DFT results

Formula & Space group & Case & Method & Remark & Result & measured \\
\hline
Cd4SiGe3P4As4 & P1 & - & LDA & - & calculated E_g 0.32 eV & - \\
KBiSe2 & R3m & (11-20) surface, 6.3 Å film & HSE06 & - & calculated E_g 1.82 eV & bulk KBiSe2 (R-3m): band gap = 1.09 eV (powder, diffuse reflectance) \\
trigonal Ti3Pt2NiGe3 & P3m1 & - & LDA & - & hole conductivity effective mass (directional harmonic mean) 0.816 m₀ & - \\
triclinic TaNbV2O10 & P1 & neutral vanadium vacancy defect (Va_V) (5-fold site), 28-atom cell, from the pure elements & r2SCAN & doubtful & formation enthalpy 12.17 eV & - \\
tetragonal barium copper sulfur fluoride(100) surface & P4/nmm & 16.1 Å film & N12-SX & - & E_vac − E_VBM 3.78 eV & - \\
tetragonal TaRu5Al4 & P4/mmm & neutral Al on the Ta site (Al_Ta), 40-atom cell, from the pure elements & PBEsol & - & formation enthalpy -0.48 eV & - \\
tetragonal ScV4Ru5(110) surface & P4/mmm & 4.2 Å film & PBEsol & - & electronic density of states near the Fermi level (within about 0.2 eV) 0.937 states/eV per atom & - \\
monoclinic TiSn3S4Te4 & C2/m & neutral Te self-interstitial (Te_i), 36-atom cell & r2SCAN & - & maximum atomic displacement in the host lattice 0.261 angstrom & - \\